First-principles data

Hf3CN2 (Immm, #71)
functional: DFT (r2SCAN)
V/N: 11.9 Å^3/atom

ReTeSe (F-43m, #216)
functional: DFT (r2SCAN)
V/N: 22.7 Å^3/atom

A15 Mo3Si (Pm-3n, #223)
functional: r²SCAN+rVV10
V/N: 14.5 Å^3/atom
lab value: volume = 14.61 Å³/atom (diffraction)

TiNbSbO6 (P-1, #2)
functional: r²SCAN+U
V/N: 12.3 Å^3/atom

CaB2C6 (Cccm, #66), treated as non-magnetic
functional: DFT (r2SCAN)
V/N: 11.5 Å^3/atom

ZnMnSnO4 (P4122, #91)
functional: r²SCAN+U
V/N: 12.1 Å^3/atom

Mn2FePb3 (Cmmm, #65)
functional: DFT (r2SCAN)
V/N: 22.2 Å^3/atom

DyZnPO (R-3m, #166)
functional: DFT (r2SCAN)
V/N: 16.3 Å^3/atom

Sn4Sb2P (R-3m, #166)
functional: r²SCAN+rVV10
V/N: 27.0 Å^3/atom

CsTaSBr4 (C2, #5)
functional: HSE06+D3
V/N: 31.1 Å^3/atom

TbO(NO3) (Aem2, #39)
functional: r²SCAN+rVV10
V/N: 12.0 Å^3/atom

Li2ReBr6 (C2/m, #12)
functional: r²SCAN+rVV10
V/N: 25.5 Å^3/atom

wurtzite MnO
functional: r²SCAN+U
V/N: 13.3 Å^3/atom
lab value: volume = 13.26 Å³/atom (diffraction)

BiSbTe3 (R3m, #160)
functional: r²SCAN+rVV10
V/N: 34.1 Å^3/atom

Ni2Ge3O8 (C2/m)
functional: hybrid DFT (HSE06)
V/N: 10.2 Å^3/atom

Sc3BO6 (Pnma, #62)
functional: r²SCAN+rVV10
V/N: 10.8 Å^3/atom

Th5As4Se (Immm, #71)
functional: r²SCAN+rVV10
V/N: 26.7 Å^3/atom

ZrMoAl6 (P4/mmm, #123)
functional: DFT (r2SCAN)
V/N: 16.0 Å^3/atom

Fe6Co (R-3m, #166)
functional: DFT (r2SCAN)
V/N: 11.5 Å^3/atom

Li2AcCu9 (P4/mbm, #127)
functional: DFT (r2SCAN)
V/N: 14.5 Å^3/atom

VSe5 (P-1)
functional: r²SCAN+rVV10
V/N: 23.3 Å^3/atom

La4Ag3Ga (Pmm2, #25)
functional: DFT (r2SCAN)
V/N: 28.5 Å^3/atom

Ba2Sn (Pnma)
functional: r²SCAN+rVV10
V/N: 43.2 Å^3/atom

WHg7As8P8 (P1, #1)
functional: r²SCAN+rVV10
V/N: 23.5 Å^3/atom